First-principles data

DFT-r2SCAN gives ZrSnSi<sub>2</sub>O<sub>8</sub> (P2/c) (superlattice with 2/2 periodicity) a calculated energy band gap of 3.5 eV.

HSE06+D3 predicts that SiGeS<sub>2</sub>Se<sub>2</sub> (C2/m) (superlattice with 1/1 periodicity) has a calculated energy band gap of 2.8 eV.

HISS predicts that Ni<sub>4</sub>In<sub>3</sub>Sn<sub>3</sub> (P2/c) (superlattice with 2/2 periodicity) has a calculated energy band gap of 0.0 eV.

DFT-HSE06 predicts that MnCoSi (Pnma) has a calculated energy band gap of 0.0 eV.

HSE12s predicts that YInCO (P6<sub>3</sub>mc) has a calculated energy band gap of 2.0 eV.

DD-r2SCANH gives SnPbO2 (Pm) (3 + 3 superlattice) a calculated energy band gap of 2.6 eV.

When YBiO3 (defective fluorite-type cubic, Fm-3m) is measured, the smallest direct gap is 3.6 eV (film, spectroscopic ellipsometry and optical transmission). GW (G0W0@HSE06) gives YBiO<sub>3</sub> (P-3m1) (superlattice with 2/2 periodicity) a calculated energy band gap of 3.4 eV.

OFR2 predicts that Mo2RhNi (Pmmn) has a calculated energy band gap of 0.0 eV.

DFT-PBEsol predicts that MoIrCo2 (Amm2) has a calculated energy band gap of 0.0 eV.

As measured, HfB2 (P6/mmm) has a band gap of 0 eV (a metal, no gap). DFT (LDA) predicts that hexagonal HfB<sub>2</sub> has a calculated energy band gap of 0.0 eV.

r2SCAN0 predicts that Ga<sub>3</sub>P<sub>2</sub>As (I-4m2) has a calculated energy band gap of 2.9 eV.

As measured, CaSi2 (I41/amd) has a band gap of 0 eV (a metal, no gap). DFT-HSE06 predicts that α-ThSi2-type CaSi<sub>2</sub> has a calculated energy band gap of 0.0 eV.

optB88-vdW gives Ir2Pb3 (P-3m1) a calculated energy band gap of 0.0 eV.

DFT-r2SCAN gives trigonal KNaCd2Sb2 (P-3m1) a calculated energy band gap of 0.2 eV.

DFT-HSE06 gives CaCdSi<sub>2</sub>O<sub>6</sub> (P4/mmm) (superlattice with 2/2 periodicity) a calculated energy band gap of 3.4 eV.

DFT-HSE06 predicts that In<sub>2</sub>Ga<sub>2</sub>PN<sub>2</sub>Sb (C2) (superlattice with 1/1 periodicity) has a calculated energy band gap of 0.5 eV.